crystal & symmetry & case & method & remark & result & lab value \\
\hline
Ta₃Ti₃C₄Si₂ & P3m1 & - & PET-OMat-S (machine-learned potential) & - & volume 12.6 Å3/atom & - \\
AlGa₃InSb₅ & R3m & (0001) biaxial strain, ε = +2% & revTPSS & - & strain energy 7.296 meV atom⁻¹; average in-plane stress (tensile positive) 1.919 GPa & - \\
LaTaO4 & P2/c & +1% uniaxial strain along [001] & PBEsol & - & conduction-band effective mass 1.65 m_0 & - \\
TaW3Se5Te3 & Pm & -0.75% uniaxial strain along [100] & PBE+D3(BJ) & - & largest Te–ligand distance in the first coordination shell 2.772 Å; average lateral strain 0.133 % & - \\
ScInN₂ & P3m1 & - & PBEsol & doubtful & hole eff. mass (directional harmonic avg.) 0.583 m_0 & - \\
Sn₂ZrSSe₅ & P3m1 & - & HSE06 & - & calculated minimum direct energy gap 1.524 eV & - \\
wurtzite BAs & P63mc & - & PBE & - & hole eff. mass (directional harmonic avg.) 0.295 m_0 & - \\
Ga₂InAs₂Sb & Imm2 & - & PET-OMat-S (machine-learned potential) & without LO-TO splitting & ω_max(Γ) 240 cm^-1 & - \\
AlGaSb₂ & P3m1 & - & PBE & - & calculated band-gap energy 0.17 eV & - \\
CuLi₂P & Fm3̄m & - & vdW-DF-cx & - & E_form -0.28 eV/atom & - \\
tetragonal perovskite lead titanate & - & uniaxial strain ∥ [001]: -2.25% & PBE & without LO-TO splitting & ω_max(Γ) 740 cm^-1 & unstrained PbTiO3 (tetragonal, P4mm): highest zone-centre phonon 794 cm⁻¹ (single crystal, A1(LO3) mode, Raman) \\
NiRb₂As₂O₇ & P2₁2₁2 & - & PBE+U & - & E_form -1.84 eV/atom & - \\
PbCsIClBr & Pmmm & - & LDA & - & calculated band-gap energy 1.01 eV & - \\
tetragonal zinc fluoride & - & sheared by +2.25% between the [001] and [100] axes & r2SCAN & without LO-TO splitting & ω_max(Γ) 522 cm^-1 & unstrained ZnF2 (rutile, P42/mnm): highest zone-centre phonon 522 cm⁻¹ (single crystal, B2g mode) \\
RuAs₄ & P2₁/c & - & PBE & - & min. As–1NN distance 2.442 Å; largest As–ligand distance in the first coordination shell 2.608 Å & - \\
potassium tantalate (KTaO₃) & Pm3̄m & - & r2SCAN & - & volume 12.8 Å3/atom & volume 12.69 Å³/atom (298 K, diffraction) \\
indium fluoride (InF₃) & Pm3̄m & (001) biaxial strain, ε = -3.6% & LDA & - & calculated band-gap energy 4.23 eV & unstrained InF3 (R-3c): band gap 8.2 eV \\
W₄S₃Se₅ & P3m1 & uniaxial strain ∥ [0001]: +1.5% & rev-vdW-DF2 & doubtful & conduction-band effective mass 0.44 m_0 & - \\
YLaMnO₄ & I4mm & keeping the MgLaYO₄ lattice & PBE & - & net spin moment 0.54 μB/atom & - \\
HgZnTe2 & R-3m & on the lattice of PbZnTe2 & r2SCAN & - & average nearest-neighbor distance 3.011 Å; ⟨d⟩ from the Hg site to its 6 NNs 3.187 Å & - \\
Ag₃Pd₃Mn₂ & I4mm & uniaxial strain ∥ [001]: +1.5% & PBE & - & volume 16.1 Å3/atom & - \\
Pt₂Pd₂GeSi₃ & Pm & - & PET-OMat-S (machine-learned potential) & - & softest optical mode frequency at q = 0 (negative if unstable) 48.56 cm^-1 & - \\
Mg2CdO3 & Immm & +3% biaxial strain in the (001) plane, other dimensions held & PBEsol & - & average nearest-neighbor distance 2.157 Å; min. Cd–1NN distance 2.290 Å; largest Cd–ligand distance in the first coordination shell 2.351 Å & - \\
Ti₂CaBaO₆ & P4/mmm & ordering with P4/mmm symmetry, 67% of pairs unlike & PBE0 & - & calculated band-gap energy 4.05 eV & - \\